First-principles data

[HSE] AlKHF3 [P4bm]: computed minimum direct band gap = 7.62 eV
[HSE] TaI2Cl2 [Immm]: computed minimum direct band gap = 2.01 eV
[HSE] NbNaO2 [P-6m2]: computed minimum direct band gap = 2.41 eV
[HSE] Mg3LiKO4 [Cm]: computed minimum direct band gap = 5.09 eV
[HSE] NaTh2As3 [Immm]: computed minimum direct band gap = 0.73 eV
[HSE] ZnCuScP2 [P3m1]: computed minimum direct band gap = 1.10 eV
[HSE] low kalsilite (AlKSiO4): computed minimum direct band gap = 6.43 eV
[HSE] Au3Na7O2 [I4/mmm]: computed minimum direct band gap = 1.90 eV
[HSE] InVO4 (indium vanadate) [I4_1/amd]: computed minimum direct band gap = 4.16 eV
[HSE] GaTlO2 [R32]: computed minimum direct band gap = 3.50 eV
[HSE] K2CsAs7P4 [P1]: computed minimum direct band gap = 2.31 eV
[r²SCAN] BaP2O5F2 [C2]: computed minimum direct band gap = 6.15 eV
[HSE] ordered GaSb0.5P0.5 [P-4m2]: computed minimum direct band gap = 0.82 eV, calculated density = 4.97 g cm⁻³, energy above the convex hull of competing phases = 78 meV atom⁻¹
[HSE] BaTi2O5 (barium dititanate) [Pnma]: computed minimum direct band gap = 4.72 eV
[r2SCAN+rVV10] orthorhombic zinc germanium nitride [Pna2_1]: computed minimum direct band gap = 2.30 eV; vs experimental value: band gap 3.2 eV (powder, diffuse reflectance at room temperature)
[HSE] SrPb4Be16Ti4O29 [Cm]: computed minimum direct band gap = 3.34 eV, computed electronic band gap E_g with SOC included = 3.24 eV
[HSE] Ag2PbO2 (silver plumbite) [C2/c]: computed minimum direct band gap = 2.64 eV
[HSE] YGeTe3 [R-3]: computed minimum direct band gap = 1.67 eV
[HSE] PtK2Se2 [Immm]: computed minimum direct band gap = 2.60 eV
[HSE] KH4ClF4 [I-42m]: computed minimum direct band gap = 7.52 eV
[HSE] BiAgP2Se6 [R3]: computed minimum direct band gap = 2.49 eV, calculated density = 4.90 g cm⁻³; vs experimental value: BiAgP2Se6 (R-3): smallest direct gap 1.67 eV (20 K, micro-thermoreflectance)
[HSE] ZnCdGeS4 [I-4]: computed minimum direct band gap = 3.04 eV, calculated density = 3.96 g cm⁻³, energy above the convex hull of competing phases = 23 meV atom⁻¹
[r2SCANh] ordered Ba0.5Sr0.5TiO3 [Cm]: computed minimum direct band gap = 3.73 eV, calculated density = 5.60 g cm⁻³; vs experimental value: Ba0.5Sr0.5TiO3 (alloy, Pm-3m): smallest direct gap 3.96 eV (film, optical transmittance)
[HSE] BiAgLi2Se3 [R3m]: computed minimum direct band gap = 1.02 eV